DFT results

At the RPBE level, La3Ge2Si2 (space group C2/m) (compare: mixture) shows a volume calculated with the RPBE functional of 25.68 Å^3/atom and a RPBE formation energy of -0.753 eV per atom. According to r²SCAN, AlMo5V6 (space group Immm) has an average volume per atom of 14.3 Å^3/atom. According to AFQMC on cohesion (with the RPA's size correction), GePN3 (space group P21) has an AFQMC cohesive energy of 4.675 eV per atom and a correlation share of E_coh of 51 %. At the HSE level, BaNaBO3 (space group C2/m) shows a calculated direct band gap of 5.53 eV and a calculated Eg^SOC of 5.53 eV. At the r²SCAN level, Nb2HfH4 (space group I41/a) shows an average volume per atom of 9.6 Å^3/atom. According to r²SCAN, Zr4MgO9 (space group C2/m) has an average volume per atom of 11.8 Å^3/atom. At the r²SCAN level, ZrCaN2 (space group R-3m) shows an average volume per atom of 13.3 Å^3/atom. At the HSE level, HgAg2SiSe2S2 (space group C2) shows a calculated Eg of 1.26 eV. At the r2SCAN+rVV10 level, a (110)-oriented surface of PbErH (space group P4/nmm) shows a work function of 3.91 eV. According to HSE, FeC6N2H6S2Cl2 (space group C2/c) has a calculated direct band gap of 3.00 eV. At the rev-vdW-DF2 level, Sr2Bi2S5 (space group Pnma) shows a theoretical density of 5.33 g/cm^3 and an energy relative to competing phases of 25 meV atom⁻¹. At the r²SCAN level, the (121) surface of ScHf4TaGe4 (space group P4/m) shows a surface energy σ of 1.75 J/m2. At the r²SCAN level, ScBiO4 (space group P2/c) shows a theoretical density of 6.97 g/cm^3, an energy relative to competing phases of 23 meV atom⁻¹ and a cohesive energy of 5.08 eV per atom. According to r²SCAN, Sc3S4 (space group I4/mmm) has an E_f of -2.17 eV per atom. At the PBEsol+DMFT at 600 K level, Cu2Mn3O8 (space group C2/m) shows a smaller of the magnetic-ion shares of the valence and conduction band edge states in DMFT, taken as 0 when no gap exists or a wide band sets it of 40 % and a DMFT lasting moment m averaged over the Mn sites of 2.92 Bohr magnetons. According to r2SCAN+rVV10, a (010)-oriented surface of AlCuTeSe (space group Cc) has a surface energy σ of 0.52 J/m2. At the r²SCAN level, half-Heusler RuVSb shows a compression modulus of 176 GPa. According to r²SCAN, MgLaNaH6 (space group P3) has an E_f of -0.45 eV per atom. At the r²SCAN level, manganese nickel nitride antiperovskite shows an E_f of -0.36 eV per atom. According to r2SCAN+U+rVV10, K6Li2MnMo6O24·12H2O (space group R-3m) (remark: the magnetic order is undecided) has a net magnetic moment μ of 0.04 μB/atom. According to AFQMC on the volume (with the RPA's size correction), NaPF6 (space group Fm-3m) has an equilibrium volume V0 from auxiliary-field QMC of 14.45 Å^3/atom and a ΔV/V (AFQMC − DFT) of 1.2 %. In experiments on NaPF6 (Fm-3m), the volume is 13.79 Å³/atom (diffraction). According to r2SCAN+U, ilmenite-type manganese metastannate (space group R-3) has a net magnetic moment μ of 0.00 μB/atom. According to HSE, yttrium pentaphosphide (YP5) (space group P21/m) has a calculated direct band gap of 1.35 eV and a calculated Eg^SOC of 0.68 eV. At the r²SCAN level, bixbyite-type thallic oxide shows a theoretical density of 10.18 g/cm^3, an energy relative to competing phases of -235 meV atom⁻¹ and a cohesive energy of 3.32 eV per atom. In experiments on Tl2O3 (Ia-3), the density is 10.2 g/cm³ (cubic, 298 K) and the cohesive energy is 3.12 eV per atom (heats of formation). According to HSE, AuSiP (space group R3m) has a calculated direct band gap of 1.64 eV and a calculated Eg^SOC of 1.34 eV. According to r²SCAN, a (103)-oriented surface of GaZr2 (space group I4/mcm) has a work function of 3.63 eV. According to HSE, MnMgO3 ilmenite has a calculated Eg of 4.22 eV. According to r²SCAN, PbLi2GeS4 (space group I-42m) has an average volume per atom of 20.9 Å^3/atom. According to r2SCAN+rVV10, (CH6N3)(C3H2O5N5)·H2O (space group P-1) has a modulus of rigidity (G) of 8 GPa and a Young's modulus E of 22 GPa. According to r²SCAN, BiFe2O (space group P21/m) has an E_f of -0.38 eV per atom. At the r2SCAN+rVV10 level, a (001)-oriented surface of HoNaCl4 (space group P-1) shows a surface energy σ of 0.30 J/m2. At the r²SCAN level, Al2Pd (space group Fm-3m) shows a net magnetic moment μ of 0.00 μB/atom.